With MS2, we obtain for cuprite (Cu2O) (+0.5% biaxial strain in the (001) plane) an electron effective mass m* of 1.00 m_e. Measurements on unstrained Cu2O (Pn-3m) find an electron mass of 1 m_e.

Calculations on rock salt AgCl in #225 (at 6 GPa) with DFT (LDA) yield an electron effective mass m* of 0.25 m_e. Experimentally, AgCl (Fm-3m) at ambient pressure has an electron mass of 0.43 m_e.

Calculations on K2Te in Fm-3m (-2% biaxial strain in the (001) plane) with DFT-PBEsol yield an electron effective mass m* of 0.29 m_e.

Calculations on antifluorite K2Se with GLLB-SC yield an electron effective mass m* of 0.41 m_e.

With DFT-PBEsol, we obtain for KYTe2 in #166 an electron effective mass m* of 0.46 m_e.

Calculations on Al3PAs2 in #119 with DFT-PBEsol (remark: doubtful) yield an electron effective mass m* of 0.32 m_e.

Calculations on Cu3La2AlO6 in #12 with PBE+U yield an electron effective mass m* of 0.80 m_e.

With DFT (LDA), we obtain for ordered In0.25Al0.75P in #121 (remark: doubtful) an electron effective mass m* of 0.35 m_e.

With DFT (r2SCAN), we obtain for wurtzite CdS in P63mc an electron effective mass m* of 0.16 m_e. In experiments on it, the electron mass is 0.21 m_e (hexagonal).

With DFT (LDA), we obtain for rock-salt SrS in Fm-3m an electron effective mass m* of 0.38 m_e.

Calculations on rock salt SrO in #225 (+2.25% biaxial strain in the (001) plane, other dimensions held) with GLLB-SC yield an electron effective mass m* of 0.59 m_e. As measured, unstrained SrO (Fm-3m) has an electron mass of 0.77 m_e (polaron, Hall mobility).

Calculations on fluorite CdF2 in Fm-3m (at 10 GPa) with PBE+SOC yield an electron effective mass m* of 0.39 m_e. When CdF2 (Fm-3m) at ambient pressure is measured, the electron mass is 0.4 m_e.

With DFT-PBEsol, we obtain for ordered Ga0.5Al0.5N in #160 an electron effective mass m* of 0.22 m_e.

Calculations on KLi2Sb in Fm-3m with DFT (r2SCAN) yield an electron effective mass m* of 0.47 m_e.

Calculations on NaCl with AM05 yield an electron effective mass m* of 0.40 m_e.

Calculations on ordered Sc0.5Al0.5N in #123 (+1.2% uniaxial strain along [110]) with mBJ yield an electron effective mass m* of 0.38 m_e.

Calculations on Ga2AlAs3 in #119 (+0.75% uniaxial strain along [100]) with DFT-PBEsol yield an electron effective mass m* of 0.05 m_e.

Calculations on ScYAlN3 in #156 with DFT-PBEsol (remark: doubtful: the gap is so narrow that the bands may be inverted) yield an electron effective mass m* of 0.27 m_e.

Calculations on Li8PbO6 in #148 with GLLB-SC yield an electron effective mass m* of 0.82 m_e.

Calculations on w-BN in #186 (+1.5% shear strain between [11-20] and [0001]) with SCAN yield an electron effective mass m* of 0.41 m_e.

With DFT-PBEsol, we obtain for hexagonal diamond Si (at 2 GPa) (remark: doubtful: the gap is so narrow that the bands may be inverted) an electron effective mass m* of 0.26 m_e. In the lab, Si (Fd-3m) at ambient pressure shows an electron mass of 0.191 mₑ (the transverse mass).

Calculations on ScAuGe in #216 with DFT-PBEsol yield an electron effective mass m* of 0.62 m_e.

With mBJ, we obtain for cubic perovskite CsHgF3 (at 5 GPa) an electron effective mass m* of 0.46 m_e.

Calculations on antifluorite Na2Se (at 2 GPa) with TASK yield an electron effective mass m* of 0.33 m_e.